{"formula": "cadmium telluride (CdTe2)", "sg": "Pa-3, no. 205", "case": "(100) surface plane", "xc": "r2SCAN", "surface energy σ [J/m²]": 0.21}
{"formula": "LiIn5S8", "sg": "F-43m", "xc": "HSE06", "calculated bandgap energy [eV]": 1.64}
{"formula": "cesium lead germanide (Cs2PbGe)", "sg": "I4_1/a, no. 88", "case": "(001) surface plane", "xc": "r2SCAN", "surface energy σ [J/m²]": 0.25}
{"formula": "strontium nitride (Sr2N)", "sg": "R-3m, no. 166", "xc": "r2SCAN", "K0 [GPa]": 27, "expt.": "bulk modulus = 33 GPa (synchrotron powder XRD in a diamond-anvil cell at room temperature)"}
{"formula": "TiNb2O6", "sg": "P42/mnm", "xc": "r2SCAN", "density [g/cm3]": 5.37, "energy relative to competing phases [meV/atom]": 29, "energy of cohesion [eV/atom]": 6.79}
{"formula": "niobium ruthenium boride (NbRuB)", "sg": "Pmma, no. 51", "case": "(100) surface plane", "xc": "r2SCAN", "surface energy σ [J/m²]": 2.99}
{"formula": "lanthanum molybdenum oxide (La5Mo2O12)", "sg": "C2, no. 5", "xc": "r2SCAN+U", "density [g/cm3]": 6.07, "energy relative to competing phases [meV/atom]": -3}
{"formula": "copper magnesium hafnium oxide (Cu2MgHfO4)", "sg": "P2/m, no. 10", "case": "temperature: 300", "xc": "Boltzmann equation in r2SCAN", "κl,avg (300 K, phonon BTE, r2SCAN) [W m-1 K-1]": 6.30, "worst-direction phonon thermal conductivity kph at 300 K (Boltzmann transport, r2SCAN) [W m-1 K-1]": 4.05, "max-to-min anisotropy ratio of the phonon thermal conductivity at 300 K from r²SCAN BTE calculations": 2.08, "mean relative spectral width of the phonon modes at 300 K from Boltzmann transport theory at the r²SCAN level [%]": 2.88, "coherence fraction κC/(κP + κC) at 300 K from r2SCAN BTE calculations [%]": 4.20}
{"formula": "magnesium titanium niobium nitride (MgTiNbN3)", "sg": "P6_3mc, no. 186", "xc": "r2SCAN", "net magnetization [Bohr magnetons per atom]": 0.00}
{"formula": "Cu2SCl", "sg": "Pmn2_1, no. 31", "xc": "r2SCAN", "K0 [GPa]": 41}
{"formula": "silver zinc oxide (Ag2ZnO2)", "sg": "P4_12_12, no. 92", "case": "temperature: 900, bands: hse06, carriers: electrons, doping: 19", "xc": "derived from AMSET without the carriers' screening of phonons (r2SCAN's bands fitted to HSE06's, with spin-orbit coupling), and from the phonons' Boltzmann equation (r2SCAN)", "maximum n-type thermoelectric figure of merit at 900 K (κL scaled from 300 K)": 0.43}
{"formula": "silver telluride (AgTe4)", "sg": "C2, no. 5", "case": "temperature: 600, bands: hse06, carriers: electrons, doping: 19", "xc": "phonons at Γ and the response to a field (r2SCAN+rVV10)", "total (electronic + ionic) dielectric constant passed to AMSET": 38.3, "effective PO phonon energy ħω_PO [meV]": 11}
{"formula": "strontium silver oxide (Sr2AgO3)", "sg": "Cmcm, no. 63", "xc": "HSE06", "calculated bandgap energy [eV]": 1.93}
{"formula": "(111)-oriented Ba2Hg(BO3)2 surface", "sg": "Pnnm, no. 58", "xc": "r2SCAN", "surface energy σ [J/m²]": 0.40}
{"formula": "Au3SbO4", "sg": "I-42m", "case": "(100) surface", "xc": "r2SCAN", "surface energy σ [J/m²]": 0.22}
{"formula": "niobium ruthenium boride (Nb2Ru6B)", "sg": "Fm-3m, no. 225", "case": "(331) surface plane", "xc": "r2SCAN", "surface energy σ [J/m²]": 2.96}